DFT results

formula, space group, system, experiment, theory, remark, top zone-centre optical mode [1/cm]
rhombohedral ordered MgPbTe0.5Se1.5, R3m, -, -, PBEsol, without LO-TO splitting, 285
monoclinic titanium orthosilicate (TiSiO4), P2, +3% uniaxial strain along [001], -, PBEsol, without LO-TO splitting, 1123
germanium (Ge), -, atomically thin sheet, -, PET-MAD-S 1.6 (machine-learned potential), without LO-TO splitting, 337
rhombohedral Li2SnMoO6, R-3, -3% biaxial strain in the (0001) plane, -, PET-OMAD-S (machine-learned potential), without LO-TO splitting, 839
trigonal Sn5Pb7Si4, P3m1, -, -, PET-OMAD-S (machine-learned potential), without LO-TO splitting, 292
RbCuTe, P4/nmm, "+1% biaxial strain in the (001) plane, other dimensions held", -, PET-OMAD-S (machine-learned potential), without LO-TO splitting, 130
tetragonal BaCdBiF, P4/nmm, "+2% uniaxial strain along [001], other dimensions held", -, r2SCAN, without LO-TO splitting, 210
orthorhombic BAlNSb, Pmc21, -, -, PBEsol, without LO-TO splitting, 993
omega-columbium, -, -, -, r2SCAN, without LO-TO splitting, 199
Ba3P, P63/mcm, -, -, r2SCAN, without LO-TO splitting, 255
rock-salt hafnium(IV) carbide, -, "+1.5% uniaxial strain along [001], other dimensions held", -, AM05, doubtful: the differences between the cells may be largely numerical noise or rounding; without LO-TO splitting, 462
tetragonal TaNiAl2, I4/mmm, -, -, r2SCAN, without LO-TO splitting, 329
indium mononitride (InN), -, -0.75% biaxial strain in the (11-20) plane, "InN (F-43m): highest zone-centre phonon = 457 cm⁻¹ (film, Raman scattering)", MACE-MPA-0 (machine-learned potential), without LO-TO splitting, 554
orthorhombic ordered Mg0.5Zn0.5F2, Cmmm, +0.8% uniaxial strain along [010], -, LDA, without LO-TO splitting, 531
cubic perovskite strontium titanium trioxide, -, +1% uniaxial strain along [001], "unstrained SrTiO3 (cubic perovskite, Pm-3m): highest zone-centre phonon = 546.1 cm⁻¹ (single crystal, 300 K, FTIR reflectivity)", PBE, without LO-TO splitting, 510
cubic ordered Sc0.25Al0.75N, Pm-3m, at 8 GPa, -, PW91, without LO-TO splitting, 727
half-Heusler ZrCoAs, -, -, -, LDA, without LO-TO splitting, 264
rhombohedral RbO3I, R3m, -, -, PBE, without LO-TO splitting, 717
hexagonal diamond elemental silicon, -, "+3.6% biaxial strain in the (0001) plane, other dimensions held", "unstrained Si (4-layer polytype, P63/mmc): highest zone-centre phonon = 516 cm⁻¹ (powder, Raman at room temperature)", PBEsol, without LO-TO splitting, 479
rhombohedral Hf2ZrNbO8, R3m, -, -, SevenNet-0 (machine-learned potential), without LO-TO splitting, 556
tetragonal Se3MoO12, P4mm, -, -, PET-MAD-S 1.6 (machine-learned potential), without LO-TO splitting, 1035
monoclinic nickel cobalt sulphide (NiCo2S4), C2/m, -, "NiCo2S4 (Fd-3m): highest zone-centre phonon = 373 cm⁻¹ (nanostructure, Raman in argon)", PET-OMat-S (machine-learned potential), without LO-TO splitting, 374
orthorhombic LaLuAl2O6, Imm2, -, -, SevenNet-0 (machine-learned potential), without LO-TO splitting, 726
monoclinic YInTaNbO8, P2, -, -, MACE-MPA-0 (machine-learned potential), without LO-TO splitting, 770